Computed values

TaSe2 (C2/m) by r²SCAN → volume 23.2 Å³/atom; vs observed: TaSe2 (P63/mmc): volume = 21.67 Å³/atom (diffraction)
RbRh2P2 (I4/mmm, no. 139) by r²SCAN → highest vibration at Γ, without the longitudinal shift 395 cm⁻¹, lowest optical vibration 73 cm⁻¹, frequency of Rb in step with its own copies 72 cm⁻¹
Au2BrF (Cmm2, no. 35) by derived from perturbation theory for the dielectric response (r²SCAN) → birefringence within the layers 0.140
TlAg2AlSe4 (I-4, no. 82) by r²SCAN+rVV10 → net magnetic moment 0.00 μB/atom
ThBiPo (P4/nmm, no. 129) by PBEsol with the coupling to phonons → Sommerfeld coefficient γ 4.56 mJ/(mol K²)
Cs8Hf4AsF21 (C2/m, no. 12) by r²SCAN → density 5.09 g/cm³, energy above competing phases 42 meV/atom, cohesive energy 5.00 eV/atom
Ba4H4ICl3 (P4mm, no. 99) by r²SCAN+rVV10 → hydrostatic piezoelectric coefficient 8.5 pC/N, least principal strain coefficient in a field along the polar axis -2.7 pC/N, largest piezoelectric shear coefficient 13.2 pC/N, largest coupling of a shear thickness vibration 2.2 %
Sr7CaSi4S16 (P1, no. 1) by r²SCAN → formation energy -1.81 eV/atom
LaSnI5 (Cmcm, no. 63) by G0W0 with spin-orbit coupling → calculated band gap 1.41 eV
CaSiF6 (R-3, no. 148) by r²SCAN+rVV10 → net magnetic moment 0.00 μB/atom
YCuP2 (P21/m) by r²SCAN → volume 17.0 Å³/atom; vs observed: YCuP2 (Cmme): volume = 17.13 Å³/atom (diffraction)
K3Ba3AsP2 (Cmcm, no. 63) by r²SCAN+rVV10 → lowest optical vibration at Γ 35 cm⁻¹, highest vibration at Γ, with the longitudinal shift 239 cm⁻¹, mean frequency of the polar vibrations 88 cm⁻¹
SmTaO4 (C2/c, no. 15) by PBEsol → energy to lift an f electron into the empty bands, in the Hubbard-I limit 7.2 eV
delafossite YCuO2 (R-3m, no. 166) by Boltzmann equation in r²SCAN → mean lattice thermal conductivity in r2SCAN at 300 K 20.3 W/(m K)
YAsSe (Pnma, no. 62) by r²SCAN → plasmonic quality −ε1/ε2 at 633 nm 0.00, reflectance at 633 nm 47 %, transmittance of daylight through a film 10 nm thick 34 %, contrast of the reflectance between polarisations at 633 nm 25 points, mean ε2 of the transitions between bands from 800 to 2500 nm 16.5, mean absorption of a small sphere in water from 700 to 1350 nm 3.3 μm² per μm³
HfNb4MoSn2 (P-4m2, no. 115) by r²SCAN → formation energy -0.20 eV/atom
KHfF5 (Pnma, no. 62) by r²SCAN → net magnetic moment 0.00 μB/atom
RbAs (P2_12_12_1, no. 19) by r²SCAN → density 3.81 g/cm³, energy above competing phases -18 meV/atom, cohesive energy 2.38 eV/atom
NaAlVO4F (C2/c, no. 15) by HSE06 → calculated least direct gap 4.94 eV
La3Th (Pm-3m) by isotropic Eliashberg theory in PBEsol → superconducting temperature by isotropic Eliashberg theory 13.7 K
RuBeSi (I4mm, no. 107) by r²SCAN → volume 11.1 Å³/atom
NaDyTi2O6 (Pmc2_1, no. 26) by r²SCAN (remark: 4f moments left out) → net magnetic moment 0.00 μB/atom
LuAlF6 (P4_2/mcm, no. 132) by r²SCAN → net magnetic moment 0.00 μB/atom
YAgSe2 (R-3m, no. 166) by r²SCAN → volume 24.1 Å³/atom
β-CsBiS2 (P21/c) by DD-r²SCANH with spin-orbit coupling → calculated band gap 2.62 eV; vs observed: band gap = 1.43 eV (β, CsSbS2 type)
HfNi2Si2 (I4/mmm, no. 139) by r²SCAN → phonon-limited resistivity at 300 K along the best direction in r2SCAN 8.35 μΩ cm, ratio of the highest to the lowest resistivity by direction in r2SCAN 1.85, phonon-limited resistivity at 77 K by Ziman's formula in r2SCAN 1.76 μΩ cm, rise of the phonon-limited resistivity with temperature at 300 K in r2SCAN 0.376 % per K, Drude lifetime of the electrons at 300 K in r2SCAN 13.4 fs, plasma energy in r2SCAN 5.51 eV
Li2MgSi (F-43m) by the Wannier-Mott model (on r²SCAN's masses and permittivity) → radius of the exciton by the Wannier-Mott model 22.5 Å, binding energy of the exciton by the Wannier-Mott model 0.022 eV
perovskite LaTmO3 by r²SCAN (remark: without LO-TO splitting) → highest zone-center phonon frequency 636 cm-1
InSnCl3 (R-3, no. 148) by r²SCAN+rVV10 → volume 30.3 Å³/atom
Sb2S3 (P2_1/m, no. 11) by r²SCAN (remark: without LO-TO splitting) → highest zone-center phonon frequency 339 cm-1
CuRhO2 (P6_3/mmc, no. 194) by r²SCAN, from the elastic constants → longitudinal sound speed of a polycrystal 5.94 km/s, shear sound speed of a polycrystal 2.62 km/s, Debye temperature from the elastic constants 381 K
OsB2 (R-3m, no. 166) by r²SCAN → net magnetic moment 0.00 μB/atom